Crystal & Symmetry & Case & Functional & Remark & Result & experiment \\
\hline
InGaSe$_{2}$I$_{2}$ & Cm & under biaxial strain of -0.75% in the (010) plane & r2SCAN+D3(BJ) & - & lowest optical-branch frequency at the BZ center (negative for an imaginary mode) 29.36 1/cm & - \\
Lu$_{2}$AgSn & Fm-3m & - & rev-vdW-DF2 & - & formation energy from the elements -0.41 eV per atom & - \\
antiperovskite Sc$_{3}$InN & - & -3% [111] uniaxial strain & DFT-LDA & - & lowest optical-branch frequency at the BZ center (negative for an imaginary mode) 153.6 1/cm & - \\
Hf$_{3}$C & Immm & - & MACE-MPA-0 (machine-learned potential) & - & lowest optical-branch frequency at the BZ center (negative for an imaginary mode) 91.69 1/cm & - \\
TaNiGa & P-6m2 & - & OFR2 & - & density of states N(E) averaged over approximately E$_{F}$ ± 0.2 eV 0.748 states/eV per atom; ⟨v$_{F}$⟩ 2.862 10⁵ m/s & - \\
CuAg$_{8}$ & I4/mmm & - & r2SCAN meta-GGA & - & density ρ 10.25 g/cm3; avg. NN distance r$_{NN}$ 2.817 Å; average distance from the Cu site to its 12 nearest neighbors 2.835 Å & - \\
CuAgGa$_{4}$As$_{2}$S$_{4}$ & C222 & - & r2SCAN meta-GGA & - & CBM effective mass 0.10 m₀ & - \\
CsSnAlF$_{6}$ & P1 & - & SG4 & - & average high-frequency dielectric constant 2.429; mean long-wavelength refractive index 1.558 & - \\
PtS & P4$_{2}$/mmc & under biaxial strain of -4.5% in the (100) plane & r2SCAN meta-GGA & - & lowest optical-branch frequency at the BZ center (negative for an imaginary mode) 107.2 1/cm & - \\
BeZn2S3 & Imm2 & - & PET-MAD-S 1.6 (machine-learned potential) & - & bulk modulus K 81 GPa & - \\
L12 TaIr3 & Pm-3m & at 6 GPa & HISS & - & lowest optical-branch frequency at the BZ center (negative for an imaginary mode) 140.5 1/cm & - \\
LaY2Ga & Pmm2 & - & r2SCAN meta-GGA & doubtful: it relaxed to a cell whose proportions differ from the given one's by over 8% & bulk modulus K 43 GPa & - \\
MgY$_{2}$ScN & P4/mmm & - & r2SCAN+D3(BJ)-ATM & - & formation energy from the elements -0.90 eV per atom & - \\
FeCd2 & Cmcm & on the lattice of FeZn2 & r2SCAN meta-GGA & without LO-TO splitting & ω$_{max}$(Γ) 335 1/cm & - \\
LaZnHfAs$_{3}$ & P2$_{1}$/m & - & HSE03 & - & mean atomic volume 23.0 Å3/atom & - \\
Ba$_{2}$SrNAs & P4/mmm & - & GGA-PBEsol & - & bulk modulus K 45 GPa & - \\
Li$_{3}$AsSe$_{4}$ & P-43m & - & HSE06 hybrid DFT & - & computed band gap 1.06 eV & - \\
Ti$_{2}$TaWN$_{2}$ & P4mm & - & GGA-PBEsol & - & bulk modulus K 238 GPa & - \\
NiS$_{2}$ & P-3m1 & - & r2SCAN+rVV10 & without LO-TO splitting & ω$_{max}$(Γ) 364 1/cm & NiS2 (Pa-3): highest zone-centre phonon 490 cm⁻¹ (Raman) \\
CaHe$_{2}$ZrF$_{6}$ & Fm-3m & - & PET-MAD-S 1.6 (machine-learned potential) & - & formation energy from the elements -3.24 eV per atom & - \\
KN$_{3}$ & P4/mmm & - & GGA-PBEsol & - & CBM effective mass 0.69 m₀ & - \\
TaMoW$_{2}$ & Fm-3m & - & DFT-LDA & - & mean atomic volume 15.6 Å3/atom & - \\
NbRu$_{7}$ & P-6m2 & - & GGA-PBEsol & - & bulk modulus K 313 GPa & - \\
Hf2Zr2C & P4/mmm & - & SCAN & - & mean atomic volume 19.0 Å3/atom & - \\